DFT results

SrCaTi2O6 (R3) by HSE06 => computed energy band gap 5.34 eV
Ba2 Pb1 Se4 Sr1 (P2/m), (001) plane strained biaxially by +2.25%, remaining dimensions unchanged by B3PW91 => computed energy band gap 3.27 eV
B3N2P (Imm2), +2.4% biaxial strain in the (100) plane by evGW0@r²SCAN => computed energy band gap 1.59 eV
Ca1 Ga2 Li2 Sc1 (P-3m1), biaxial ε_∥ = +4.5%, (0001) plane by LDA => computed energy band gap 0.00 eV
Mo1 N8 W3 (P-6m2) by r²SCAN => computed energy band gap 1.22 eV
S1 Te2 Zn3 (Imm2) by BEEF-vdW => computed energy band gap 0.91 eV
In1 V2 (I4/mmm), -1.5% axial strain in the [001] direction by HSE06 => computed energy band gap 0.00 eV
orthorhombic palladium monosilicide, biaxial ε_∥ = -3%, (001) plane by HSE06 => computed energy band gap 0.00 eV; vs experiment: unstrained PdSi (B31, Pnma): band gap 0 eV (a metal, no gap)
Ag1 Al8 Ti2 (P4/mmm) by PBEsol+DMFT => computed energy band gap 0.00 eV
Br6 Fr2 In1 Tl1 (Fm-3m) by HSE06 => computed energy band gap 2.65 eV
Al1 Ga4 In1 Sb6 (P3m1), -3% axial strain in the [11-20] direction by HSE06 => computed energy band gap 0.39 eV
ScNbO4 (I41/a) by r²SCANh => computed energy band gap 4.79 eV; vs experiment: ScNbO4 (monoclinic wolframite-type, P2/c): band gap 4.8 eV (powder, UV-vis diffuse reflectance)
Ga1 Sn1 Ti4 (P-6m2), biaxial ε_∥ = -3%, (11-20) plane by r²SCAN => computed energy band gap 0.00 eV
GaAlN2 (R-3m), +2.4% uniaxial strain along [11-20], other dimensions held by HSE03 => computed energy band gap 3.06 eV
Pd5Ge (C2/m) by HSE03 => computed energy band gap 0.00 eV
Mg2SiO4 (magnesium orthosilicate) (Cmc21) by BLYP => computed energy band gap 4.25 eV; vs experiment: Mg2SiO4 (forsterite, Pnma): band gap 8.7 eV (300 K, normal-incidence specular reflectance)
rock-salt CaO (Fm-3m) by B3LYP => computed energy band gap 5.65 eV; vs experiment: band gap 6.9 eV (direct, optical)
rutile-type zirconia (P42/mnm) by HSE06 => computed energy band gap 5.16 eV; vs experiment: ZrO2 (phase not stated): band gap 5.8 eV
N1 Sc2 (I41/amd) by LDA => computed energy band gap 0.00 eV
Sn2 Te5 Zn3 (C2/m) by HSE06 => computed energy band gap 0.00 eV
Ni1 Pd1 Sn4 (P4/mmm), at a pressure of 4 GPa by r²SCAN => computed energy band gap 0.00 eV
Ag4SiGeSe6 (Cm) by HSE06 => computed energy band gap 0.22 eV
SrGaAs (P3m1) by LDA => computed energy band gap 0.35 eV
As2 Ga4 N1 Sb1 (I-42m), at a pressure of 0.5 GPa by N12-SX => computed energy band gap 1.18 eV
Cd1 Mg2 O8 Pt2 Zn1 (Imm2), +0.5% axial strain in the [010] direction by DD-RSH-CAM => computed energy band gap 4.00 eV
K5CuSb2 (R-3m) by CAM-B3LYP => computed energy band gap 3.80 eV
Cu3 Pb1 Sn2 (R32) by HSE06 => computed energy band gap 0.00 eV
Hg2 S3 Se3 Zn4 (P3m1) by HSE06 => computed energy band gap 1.50 eV
Bi1 F6 Ga1 (R-3), with the lattice vectors of BiInF6 by r²SCAN => computed energy band gap 5.10 eV
Co2Sn2Ge (P-3m1) by optB88-vdW => computed energy band gap 0.00 eV
Ag1 Cd2 Ga1 S1 Se3 (Cm) by HISS => computed energy band gap 2.00 eV
Na1 O1 Tl1 (R-3m) by rev-vdW-DF2 => computed energy band gap 1.24 eV